DFT results

KP in P212121 was studied in MS-PBEl, where its computed lowest direct bandgap equals 1.588 eV.

Within HSE06, Ag$_4$SiSe$_4$(010) surface in No. 8 (17.6 Å film) is found to have a computed lowest direct bandgap of 1.083 eV.

YS2 in P21/c was studied in r2SCAN, where its computed lowest direct bandgap equals 1.500 eV.

HfZr$_2$S$_3$Se$_3$ in No. 146 was studied in OFR2, where its computed lowest direct bandgap equals 1.428 eV.

Within r2SCAN, LiGaPb$_2$O$_6$(10$\bar{1}$0) surface in No. 162 (9.3 Å film) is found to have a computed lowest direct bandgap of 1.081 eV.

Within HSE06, Cs$_2$AgCuO$_4$(010) surface in No. 38 (7.8 Å film) is found to have a computed lowest direct bandgap of 2.832 eV.

Within HSE06@PBE, ordered Sb$_2$S$_{0.5}$Se$_{0.5}$Te$_2$ in No. 8 is found to have a computed lowest direct bandgap of 0.705 eV.

Within HSE06, ullmannite-type IrSbSe in P213 is found to have a computed lowest direct bandgap of 2.114 eV.

famatinite-type In$_{0.25}$Ga$_{0.75}$N(100) surface (11.6 Å film) was studied in HISS, where its computed lowest direct bandgap equals 1.939 eV. In the lab, In0.25Ga0.75N (alloy, P63mc) shows a band gap of 2.55 eV (film, 105 nm, 295 K, optical transmission).

Within sX-LDA, a sheet of Bi3Sb3S4Te5 in P1 (1 layer) is found to have a computed lowest direct bandgap of 1.234 eV.

Within HSE06, ordered Cd$_{0.2}$Hg$_{0.8}$S$_{0.2}$Se$_{0.8}$(100) surface in No. 119 (6.4 Å film) is found to have a computed lowest direct bandgap of 1.572 eV.

Within r2SCAN+rVV10, the (010) surface of alpha-RuP4 in P21/c (4.7 Å film) is found to have a computed lowest direct bandgap of 0.472 eV. Experimentally, bulk RuP4 (r, CdP4 type, P21/c) has a band gap of 0.38 eV (powder, 300 to 500 K, thermal gap, twice the resistivity activation energy, resistivity vs temperature).